Simulation summary

With DFT (r2SCAN), we obtain for Ti2MoWGe4Si4 in C222 an E_form of -0.25 eV atom⁻¹.
With hybrid DFT (HSE06), we obtain for CsRbLa2O4 in P-6m2 a computed minimum direct band gap of 4.531 eV.
Calculations on Mo6PtAg in Pm-3 with DFT-PBEsol (remark: without LO-TO splitting) yield a highest phonon wavenumber at q = 0 (without LO–TO splitting) of 244 1/cm.
Calculations on SrHgSi in P6_3/mmc with vdW-DF-cx (remark: without LO-TO splitting) yield a highest phonon wavenumber at q = 0 (without LO–TO splitting) of 265 1/cm.
With MACE-MPA-0 (machine-learned potential), we obtain for GeSiC in Cm (remark: doubtful: it relaxed to a cell whose proportions differ from the given one's by over 8%) an E_form of 0.34 eV atom⁻¹.
Calculations on SnPbGe4 in Imm2 with DFT-PBEsol yield an average DOS within approximately ±0.2 eV of the Fermi level of 0.175 states/eV per atom, a Voigt–Reuss–Hill shear modulus of 25.20 GPa, a Young's modulus (Voigt–Reuss–Hill average) of 64.92 GPa, a Poisson's ratio (Voigt–Reuss–Hill average) of 0.288, a longitudinal acoustic velocity (polycrystalline average) of 3.687 km/s and a speed of sound (shear waves, polycrystal) of 2.011 km/s.
Calculations on Ti4CoIrAl4 in P-1 with optB86b-vdW (remark: doubtful: it includes the strain energy of another functional's geometry) yield an E_form of -0.46 eV atom⁻¹.
Calculations on MnFe2Al in Fm-3m (on the lattice of MnFe2Ga) with PBEsol+DMFT yield a largest screened d-shell local moment in the paramagnetic phase of 2.788 Bohr magnetons and a largest instantaneous d-shell magnetic moment of 3.135 Bohr magnetons.
With hybrid DFT (HSE06), we obtain for ZnCd3O2S2 in C2 a highest zone-center phonon frequency of the computed cell of 464.1 1/cm and a ΔE_mix vs. I-42d Cd2OS and I-42d Zn2OS of 1.605 meV/atom.
With DFT-PBEsol, we obtain for NbNi2In in Fm-3m a θD from elastic constants of 332.0 K.
With RPA@r2SCAN, we obtain for half-Heusler ScAuSn an E_form of -0.79 eV atom⁻¹.
With DFT (r2SCAN), we obtain for Be6S5O in P31m a V/N of 12.9 Å^3/atom.
As measured, CdSnO3 (R-3) has a band gap of 3.07 eV (ilmenite). With optB86b-vdW, we obtain for ilmenite CdSnO3 a computed bandgap energy of 1.20 eV.
Experiment gives unstrained InSb (zincblende, F-43m) a highest zone-centre phonon of 179.6 cm⁻¹ (300 K, polarized micro-Raman). Calculations on InSb in Cmcm (+2.4% biaxial strain in the (010) plane) with DFT-PBEsol (remark: doubtful: it relaxed to a cell whose proportions differ from the given one's by over 8%; without LO-TO splitting) yield a highest phonon wavenumber at q = 0 (without LO–TO splitting) of 140 1/cm.
Calculations on Hf2PtS2Se4 in P3m1 with hybrid DFT (HSE06) (remark: doubtful: it includes the strain energy of another functional's geometry) yield an E_form of -1.18 eV atom⁻¹.
Calculations on Ca4PBiO in I4mm with SevenNet-0 (machine-learned potential) yield a V/N of 24.9 Å^3/atom.